Ni$_2$Ga [P6$_3$/mmc, No. 194]
functional: LDA
volume per atom: 11.1 Å3/atom

ordered Hg$_{0.125}$Zn$_{0.875}$Te [Pm, No. 6]
functional: r²SCAN
volume per atom: 29.4 Å3/atom

PbSiCSn [R3m, No. 160]
functional: rev-vdW-DF2
volume per atom: 20.6 Å3/atom

Si8CGe7 [Amm2]
functional: GGA-PBEsol
volume per atom: 19.7 Å3/atom

In$_2$NP [P3m1, No. 156]
functional: optB88-vdW
volume per atom: 21.3 Å3/atom

SC16 GaAs
functional: PBEsol+D3(BJ)
volume per atom: 20.5 Å3/atom
measured: GaAs (F-43m): volume 22.59 Å³/atom (diffraction)

Ni$_3$In$_2$Bi$_2$ [C2/m, No. 12], -1.2% isotropic strain within the (010) plane
functional: MACE-MPA-0 (machine-learned potential)
volume per atom: 19.6 Å3/atom

CaCdZnO3 [P3m1]
functional: GGA-PBEsol
volume per atom: 15.0 Å3/atom